Computed values

With r2SCAN meta-GGA, we obtain for NbTa2S6 (Cmcm) a formation energy from the elements of -1.21 eV per atom.
With r2SCAN meta-GGA, we obtain for the (111) surface of BeGa2GeN4 (I-42m) (remark: may be polar) an E_surf of 2.63 J m⁻².
With r2SCAN meta-GGA, we obtain for Ru5Nb3B2 (P4/mbm) a calculated energy band gap of 0.00 eV.
Calculations on Cs6OCl4 (R-3c) with r2SCAN+rVV10 yield a B0 of 16 GPa.
Calculations on ZrN (P6_3/mmc) with r2SCAN meta-GGA yield a density of 7.23 g/cm³, an atomisation energy per atom of 7.19 eV per atom and a total density of states (TDOS) at EF of 0.10 per eV per atom. When ZrN (Fm-3m) is measured, the density is 7290 kg/m³, or 7.29 g/cm³ (theoretical, fully dense) and the cohesive energy is 335 kcal/mol.
Calculations on CaPd3O4 (Pm-3n) with r2SCAN meta-GGA yield a cell volume per atom of 11.9 A^3/atom. Experiment gives it a volume of 11.86 Å³/atom (diffraction).
With r2SCAN meta-GGA, we obtain for IrSn11Ba4O16(010) surface (P1) an E_surf of 0.42 J m⁻².
Calculations on ZnAl (R-3m) with r2SCAN+D4 yield a cell volume per atom of 15.0 A^3/atom.
Calculations on FePd13 (C2/m) with r2SCAN meta-GGA yield a density of 11.22 g/cm³, a decomposition energy (negative if stable) of 100 meV per atom, an atomisation energy per atom of 4.10 eV per atom and a total density of states (TDOS) at EF of 1.00 per eV per atom.
Calculations on Pb2Na2S3 (C2/m) with HSE06 with spin-orbit coupling yield a difference between the direct and fundamental band gaps (HSE06+SOC) of 0.15 eV.
With HSEsol, we obtain for MnHg3Ag8Ge4O16 (Imm2) a calculated energy band gap of 0.60 eV.
With r2SCAN meta-GGA, we obtain for ZnCu2GeTe2S2 (C2) a B0 of 66 GPa.